{"compound": "Y4Co3Zn", "space_group": "Pmm2", "system": "+1% biaxial strain in the (010) plane", "method": "WC", "DOS within ~0.2 eV of E_F [states/eV per atom]": 1.028, "spin polarization near E_F [%]": -23.78, "largest on-site spin moment [Bohr magnetons]": 0.705}
{"compound": "tetragonal TiFe3Ga2", "space_group": "P4/mmm", "method": "BLYP", "DOS within ~0.2 eV of E_F [states/eV per atom]": 0.786, "spin polarization near E_F [%]": -53.66, "largest on-site spin moment [Bohr magnetons]": 1.200}
{"compound": "monoclinic Ag4Au5Zn", "space_group": "P2/m", "system": "+0.5% uniaxial strain along [100]", "method": "HSE03+SOC", "DOS within ~0.2 eV of E_F [states/eV per atom]": 0.257}
{"compound": "orthorhombic Ti5C4N", "space_group": "Immm", "system": "+1.5% biaxial strain in the (010) plane", "method": "r²SCAN", "DOS within ~0.2 eV of E_F [states/eV per atom]": 0.185, "E(ε) − E(0) [meV per atom]": 8.037, "average in-plane stress (tensile positive) [GPa]": 8.534}
{"compound": "cubic MnSi2", "space_group": "Fm-3m", "method": "OFR2", "DOS within ~0.2 eV of E_F [states/eV per atom]": 0.506, "average v_F [10⁵ m/s]": 5.584, "spin polarization near E_F [%]": -25.27, "largest on-site spin moment [Bohr magnetons]": 1.828}
{"compound": "NbRu3", "space_group": "I4/mmm", "system": "on the lattice of NbAl3", "method": "GGA-PBEsol", "DOS within ~0.2 eV of E_F [states/eV per atom]": 1.267, "average v_F [10⁵ m/s]": 3.755}
{"compound": "Zr2S3", "space_group": "C2/m", "system": "-2.25% uniaxial strain along [100]", "method": "GFN1-xTB (tight binding)", "DOS within ~0.2 eV of E_F [states/eV per atom]": 2.682, "E(ε) − E(0) [meV per atom]": 1.880, "stress along the uniaxial loading direction (positive for tension) [GPa]": -1.308}
{"compound": "trigonal Cu2AuTe6", "space_group": "P-31m", "system": "on the lattice of Pd2AuTe6", "method": "LDA", "DOS within ~0.2 eV of E_F [states/eV per atom]": 0.494}
{"compound": "monoclinic Hf3SnC4", "space_group": "Pm", "method": "GGA-PBEsol", "DOS within ~0.2 eV of E_F [states/eV per atom]": 0.375}
{"compound": "tetragonal CaIn2Sb", "space_group": "P4/mmm", "method": "HSE", "DOS within ~0.2 eV of E_F [states/eV per atom]": 0.398, "elastic tensor component C11 [GPa]": 45.48, "elastic tensor component C12 [GPa]": 41.04, "elastic tensor component C13 [GPa]": 32.02, "elastic tensor component C33 [GPa]": 38.37, "elastic tensor component C44 [GPa]": 13.39}
{"compound": "tetragonal Sn5Si3", "space_group": "P-4m2", "system": "+3.38% shear strain between [110] and [001]", "method": "BEEF-vdW", "DOS within ~0.2 eV of E_F [states/eV per atom]": 0.112}
{"compound": "CoPd", "space_group": "Pmma", "expt.": "CoPd (alloy, Fm-3m): ordered moment = 2 μB (for Co, neutron diffuse scattering)", "method": "MS2", "DOS within ~0.2 eV of E_F [states/eV per atom]": 0.628, "average v_F [10⁵ m/s]": 4.127, "spin polarization near E_F [%]": -57.02, "largest on-site spin moment [Bohr magnetons]": 2.017}
{"compound": "rhombohedral CuTiNS", "space_group": "R-3m", "system": "at 8 GPa", "method": "GGA-PBEsol", "DOS within ~0.2 eV of E_F [states/eV per atom]": 0.133}
{"compound": "tetragonal YSc2InN", "space_group": "P4/mmm", "system": "+1.5% biaxial strain in the (100) plane", "method": "OFR2", "DOS within ~0.2 eV of E_F [states/eV per atom]": 0.495, "E(ε) − E(0) [meV per atom]": 5.428, "average in-plane stress (tensile positive) [GPa]": 3.184}
{"compound": "SiTe2", "space_group": "I4/mcm", "system": "at 1.5 GPa", "method": "BEEF-vdW", "DOS within ~0.2 eV of E_F [states/eV per atom]": 0.368}
{"compound": "hexagonal SrHgAs", "space_group": "P-6m2", "system": "on the lattice of SrAuAs", "method": "LDA", "DOS within ~0.2 eV of E_F [states/eV per atom]": 0.535, "average v_F [10⁵ m/s]": 5.337}
{"compound": "hexagonal UReB3", "space_group": "P63/mmc", "system": "+3.6% biaxial strain in the (0001) plane", "method": "r²SCAN", "DOS within ~0.2 eV of E_F [states/eV per atom]": 0.780, "E(ε) − E(0) [meV per atom]": 54.79, "average in-plane stress (tensile positive) [GPa]": 20.13}
{"compound": "orthorhombic TiSe3", "space_group": "Cmcm", "system": "+2.4% biaxial strain in the (010) plane", "method": "rev-vdW-DF2", "DOS within ~0.2 eV of E_F [states/eV per atom]": 0.167, "E(ε) − E(0) [meV per atom]": 6.887, "average in-plane stress (tensile positive) [GPa]": 2.284}
{"compound": "rhombohedral ZnInBiTe", "space_group": "R3m", "method": "PBEsol+D3", "DOS within ~0.2 eV of E_F [states/eV per atom]": 0.040}
{"compound": "orthorhombic Nb2Pt5Al", "space_group": "Pmmm", "method": "LDA", "DOS within ~0.2 eV of E_F [states/eV per atom]": 1.029}
{"compound": "rhombohedral BaCaZn2", "space_group": "R3m", "method": "r2SCAN+SOC", "DOS within ~0.2 eV of E_F [states/eV per atom]": 0.855, "average v_F [10⁵ m/s]": 3.316}
{"compound": "hexagonal Mo2In2C", "space_group": "P63/mmc", "system": "+2% biaxial strain in the (0001) plane, other dimensions held", "method": "r²SCAN", "DOS within ~0.2 eV of E_F [states/eV per atom]": 0.530, "E(ε) − E(0) [meV per atom]": 12.64, "average in-plane stress (tensile positive) [GPa]": 5.876}
{"compound": "monoclinic LaRuPbSi", "space_group": "P21/m", "method": "optB88-vdW", "DOS within ~0.2 eV of E_F [states/eV per atom]": 0.410}
{"compound": "orthorhombic NbWB2", "space_group": "Amm2", "method": "v2-sregTM", "DOS within ~0.2 eV of E_F [states/eV per atom]": 0.369}
{"compound": "Au2InBi", "space_group": "P4/mmm", "system": "-2.25% uniaxial strain along [100]", "method": "GGA-PBEsol", "DOS within ~0.2 eV of E_F [states/eV per atom]": 0.428, "E(ε) − E(0) [meV per atom]": 0.025, "stress along the uniaxial loading direction (positive for tension) [GPa]": 0.197}
{"compound": "Ni5CuSi4", "space_group": "P4/mmm", "method": "revTPSS", "DOS within ~0.2 eV of E_F [states/eV per atom]": 0.350}
{"compound": "orthorhombic Hf2SnO", "space_group": "Fdd2", "system": "at 8 GPa", "method": "r²SCAN", "DOS within ~0.2 eV of E_F [states/eV per atom]": 0.224}
{"compound": "4H-Ag", "space_group": "P63/mmc", "system": "-3% uniaxial strain along [0001]", "method": "r²SCAN", "DOS within ~0.2 eV of E_F [states/eV per atom]": 0.266, "average v_F [10⁵ m/s]": 14.21}
{"compound": "SrIrNi", "space_group": "Imma", "system": "-1.6% uniaxial strain along [100]", "method": "HSE", "DOS within ~0.2 eV of E_F [states/eV per atom]": 0.440, "E(ε) − E(0) [meV per atom]": 2.397, "stress along the uniaxial loading direction (positive for tension) [GPa]": -2.672}
{"compound": "monoclinic Y2Cr2Si3", "space_group": "C2/m", "method": "HSE", "DOS within ~0.2 eV of E_F [states/eV per atom]": 0.440}
{"compound": "rhombohedral KRuBi2O6", "space_group": "R3", "method": "GGA-PBEsol", "DOS within ~0.2 eV of E_F [states/eV per atom]": 0.510, "spin polarization near E_F [%]": -35.43}
{"compound": "trigonal IrAgCu2Al4", "space_group": "P3m1", "method": "LDA", "DOS within ~0.2 eV of E_F [states/eV per atom]": 0.235}